Calculated properties

K$_{3}$Cr$_{2}$P$_{3}$S$_{12}$ (P2$_{1}$/c) by vdW-DF2 -> volume per atom 27.9 Å^3/atom; vs measured: volume 26.15 Å³/atom (diffraction)
K$_{2}$AgVS$_{4}$ (Fddd) by vdW-DF3-opt2 -> volume per atom 25.0 Å^3/atom; vs measured: volume 26.18 Å³/atom (diffraction)
LuSi (Cmcm) by r2SCAN meta-GGA -> volume per atom 19.9 Å^3/atom
CeRu4P12 (Im-3) by revPBE+D3 -> volume per atom 14.8 Å^3/atom
BaTm$_{2}$ZnO$_{5}$ (Pnma) by r2SCAN+rVV10 -> volume per atom 13.1 Å^3/atom; vs measured: volume 13.57 Å³/atom (diffraction)
CaBi$_{2}$ (Cmcm) by GGA-PBE -> volume per atom 31.5 Å^3/atom; vs measured: volume 30.82 Å³/atom (diffraction)
LuFe$_{2}$O$_{4}$ (R$\bar{3}$m) by r2SCAN+D4 -> volume per atom 11.9 Å^3/atom; vs measured: volume 12.34 Å³/atom (diffraction)
L12 TaRh$_{3}$ by revPBE+D3 -> volume per atom 14.2 Å^3/atom; vs measured: volume 14.38 Å³/atom (diffraction)
CeRu2Si2 (I4/mmm) by vdW-DF-cx -> volume per atom 16.7 Å^3/atom; vs measured: volume 17.15 Å³/atom (diffraction)
orthorhombic NdFeO$_{3}$ by BEEF-vdW -> volume per atom 12.3 Å^3/atom; vs measured: volume 11.82 Å³/atom (293 K, diffraction)
beta-SeCl$_{4}$ by vdW-DF3-opt2 -> volume per atom 25.9 Å^3/atom; vs measured: volume 27.18 Å³/atom (diffraction)
cubic Tl$_{2}$O$_{3}$ by rVV10 -> volume per atom 15.8 Å^3/atom; vs measured: volume 14.62 Å³/atom (diffraction)